β-SbO$_{2}$
functional: DFT (PBEsol)
lattice constant a: 12.05 Å
lattice parameter b: 4.874 Å
lattice parameter c: 5.396 Å
mass per unit volume: 6.671 g cm⁻³
mean nearest-neighbour (NN) spacing: 2.008 Å
lattice angle β of the conventional cell: 104.9 degrees
measured: a = 12.057, b = 4.835, c = 5.384 Å (single crystal, single-crystal X-ray diffraction, on the paper's own axes); SbO2 (orthorhombic, Pna21): density = 6.64 g/cm³ (298 K)

NbSTe in R3m
functional: PBE+D3(BJ)
lattice constant a: 3.456 Å
lattice parameter c: 19.17 Å
mass per unit volume: 6.345 g cm⁻³
mean nearest-neighbour (NN) spacing: 2.576 Å
mean spacing of neighbouring layers: 6.391 Å

trigonal Te in P3$_{1}$21
functional: PBE+D3(BJ)
lattice constant a: 4.309 Å
lattice parameter c: 5.957 Å
mass per unit volume: 6.637 g cm⁻³
mean nearest-neighbour (NN) spacing: 2.926 Å
average nearest-neighbor distance around Te (CN = 2): 2.926 Å
measured: a = 4.46 Å (trigonal), density = 6.25 g/cm³ (hexagonal chains, 298 K)

Sr$_{2}$H$_{3}$I in P$\bar{3}$m1
functional: DFT (PBE)
lattice constant a: 4.248 Å
lattice parameter c: 7.718 Å
measured: a = 4.26, c = 7.749 Å

niobium platinum silicide (NbPt$_{2}$Si$_{3}$) in Pmc2$_{1}$
functional: DFT-LDA
lattice constant a: 3.547 Å
lattice parameter b: 9.244 Å
lattice parameter c: 5.458 Å

indium gallium aluminum antimonide (In$_{2}$GaAlSb$_{4}$) in Pmm2
functional: DFT-LDA
lattice constant a: 4.439 Å
lattice parameter b: 8.880 Å
lattice parameter c: 6.265 Å
mass per unit volume: 5.469 g cm⁻³
mean nearest-neighbour (NN) spacing: 2.684 Å
average nearest-neighbor distance around Sb (CN = 4): 2.718 Å

Al2Ga3As5 in Cm
functional: DFT (PBE)
lattice constant a: 7.048 Å
lattice parameter b: 4.071 Å
lattice parameter c: 16.76 Å

yttrium scandium indium nitride (YSc$_{2}$In$_{2}$N$_{5}$) in R$\bar{3}$m, substitutional C on the N site (next to 3 Sc and 3 Y), 20% C doping
functional: DFT (PBEsol)
lattice constant a: 3.284 Å
lattice parameter c: 40.59 Å
mean dopant–neighbour distance over the 6 closest atoms: 2.408 Å
volume change per atom: 2.262 %

thortveitite (Sc$_{2}$Si$_{2}$O$_{7}$) in C2/m
functional: DFT (PBE)
lattice constant a: 6.553 Å
lattice parameter b: 8.578 Å
lattice parameter c: 4.734 Å
mass per unit volume: 3.304 g cm⁻³
mean nearest-neighbour (NN) spacing: 1.723 Å
lattice angle β of the conventional cell: 102.9 degrees
measured: a = 6.503, b = 8.498, c = 4.682 Å (structure refinement, on the paper's own axes), density = 3.3 g/cm³ (thortveitite)

SnGe$_{6}$Si$_{3}$ in Cm
functional: DFT (PBEsol)
lattice constant a: 13.31 Å
lattice parameter b: 4.011 Å
lattice parameter c: 9.849 Å

cassiterite (SnO$_{2}$)
functional: DFT (PBE)
lattice constant a: 4.816 Å
lattice parameter c: 3.230 Å
measured: a = 4.74, c = 3.19 Å (rutile)

LiAuS in Fddd
functional: r2SCAN meta-GGA
lattice constant a: 8.988 Å
lattice parameter b: 9.054 Å
lattice parameter c: 11.24 Å
measured: a = 8.925, b = 8.969, c = 11.206 Å (153 K, diffraction, on the paper's own axes)

Ta-Nb-Co compound TaNbCo$_{4}$ in F$\bar{4}$3m, substitutional Hf on the Ta site, substituted fraction x = 1/4
functional: DFT (PBEsol)
lattice constant a: 6.654 Å
mean dopant–neighbour distance over the 16 closest atoms: 2.814 Å
volume change per atom: 0.758 %

thenardite (Na2SO4) in Fddd
functional: DFT (PBEsol)
lattice constant a: 5.879 Å
lattice parameter b: 9.797 Å
lattice parameter c: 12.34 Å
mass per unit volume: 2.655 g cm⁻³
mean nearest-neighbour (NN) spacing: 1.735 Å
shortest interatomic contact: 1.494 Å
measured: a = 5.868, b = 9.829, c = 12.302 Å (diffraction, on the paper's own axes), density = 2.698 g/cm³ (thenardite)

MoWSi$_{2}$C$_{4}$ in P3m1
functional: DFT (PBEsol)
lattice constant a: 3.087 Å
lattice parameter c: 11.02 Å

lithium titanium oxide (Li$_{4}$TiO$_{4}$) in Cmcm, substitutional In on the Ti site, substituted fraction x = 1/4
functional: DFT (PBEsol)
lattice constant a: 8.006 Å
lattice parameter b: 7.275 Å
lattice parameter c: 6.234 Å
mean dopant–neighbour distance over the 4 closest atoms: 2.040 Å
volume change per atom: 2.125 %

WTi3Si4 in Pmm2, Mn substituting for Ti (site 1 of 3), 1 in 12
functional: r2SCAN meta-GGA
lattice constant a: 3.055 Å
lattice parameter b: 7.975 Å
lattice parameter c: 4.776 Å
mean dopant–neighbour distance over the 12 closest atoms: 2.699 Å
volume change per atom: -1.432 %

tetragonal SrTiO3 in I4/mcm
functional: DFT (PBEsol)
lattice constant a: 5.496 Å
lattice parameter c: 7.816 Å
mass per unit volume: 5.162 g cm⁻³
mean nearest-neighbour (NN) spacing: 2.088 Å
average nearest-neighbor distance around Sr (CN = 12): 2.755 Å
measured: a = 5.51, c = 7.798 Å (tetragonal, below 105 K); SrTiO3 (Pm-3m): density = 5.1 g/cm³

rubidium aluminum oxide (RbAlO$_{2}$) in Pna2$_{1}$
functional: DFT (PBE)
lattice constant a: 5.689 Å
lattice parameter b: 7.957 Å
lattice parameter c: 5.704 Å
mass per unit volume: 3.716 g cm⁻³
mean nearest-neighbour (NN) spacing: 2.067 Å
shortest interatomic contact: 1.773 Å

WMoSe4 in P-3m1, Nb substituting for W, 1 in 6
functional: rev-vdW-DF2
lattice constant a: 3.319 Å
lattice parameter c: 25.96 Å
mean dopant–neighbour distance over the 6 closest atoms: 2.579 Å
volume change per atom: 0.334 %

Nb$_{4}$C$_{3}$N in P$\bar{6}$m2, substitutional W on the Nb site (next to 6 C), 12.5% W doping
functional: r2SCAN meta-GGA
lattice constant a: 6.022 Å
lattice parameter c: 2.859 Å
mean dopant–neighbour distance over the 6 closest atoms: 2.222 Å
volume change per atom: -1.399 %

SnGeO$_{4}$ in Cmmm, substitutional Bi on the Ge site, substituted fraction x = 1/4
functional: DFT (PBE)
lattice constant a: 6.721 Å
lattice parameter b: 6.740 Å
lattice parameter c: 3.159 Å
mean dopant–neighbour distance over the 6 closest atoms: 2.190 Å
volume change per atom: 6.910 %

Sn$_{5}$Ge$_{5}$H$_{4}$, 2D form
functional: DFT (PBE)
lattice constant a: 4.388 Å
lattice parameter b: 6.206 Å
vertical height h between the lowest and highest atoms: 11.53 Å

ReSTe in I$\bar{4}$m2
functional: DFT (PBE)
lattice constant a: 7.199 Å
lattice parameter c: 10.18 Å

Al$_{3}$PAs$_{2}$ in Cm
functional: r2SCAN meta-GGA
lattice constant a: 17.28 Å
lattice parameter b: 3.964 Å
lattice parameter c: 7.931 Å

nickel oxide (NiO) in R$\bar{3}$m, substitutional Cr on the Ni site, substituted fraction x = 1/14
functional: DFT (PBEsol)
lattice constant a: 2.923 Å
lattice parameter c: 7.144 Å
mean dopant–neighbour distance over the 6 closest atoms: 2.007 Å
volume change per atom: 0.827 %

indium telluride (InTe), 2D form
functional: r2SCAN meta-GGA
lattice constant a: 4.338 Å
vertical height h between the lowest and highest atoms: 5.534 Å

HfSSe in P2/m, Nb substituting for Hf (next to 4 S and 2 Se), under -3% of biaxial strain in the (100) plane ({0001} on the underlying hexagonal axes), 1 in 8
functional: PBE+D3(BJ)
lattice constant a: 5.995 Å
lattice parameter b: 3.548 Å
lattice parameter c: 6.130 Å
mean dopant–neighbour distance over the 6 closest atoms: 2.516 Å
volume change per atom: -0.411 %

scandium indium nitride (ScInN$_{2}$) in P2/m
functional: r2SCAN meta-GGA
lattice constant a: 5.588 Å
lattice parameter b: 3.256 Å
lattice parameter c: 7.971 Å

rubidium chloride (RbCl) in R$\bar{3}$m, ε$_{biaxial}$ = +1%, strain plane (111)
functional: DFT (PBE)
lattice constant a: 5.713 Å
lattice parameter c: 6.858 Å

In5GaP6 in Pm, Cd substituting for In (site 1 of 5), 1 in 10
functional: DFT-LDA
lattice constant a: 7.019 Å
lattice parameter b: 4.045 Å
lattice parameter c: 10.00 Å
mean dopant–neighbour distance over the 4 closest atoms: 2.492 Å
volume change per atom: -0.443 %

stannite-type SnZnCu$_{2}$Se$_{4}$, substitutional Te on the Se site, substituted fraction x = 1/20
functional: DFT (PBE)
lattice constant a: 5.788 Å
lattice parameter c: 11.57 Å
mean dopant–neighbour distance over the 4 closest atoms: 2.646 Å
volume change per atom: 1.101 %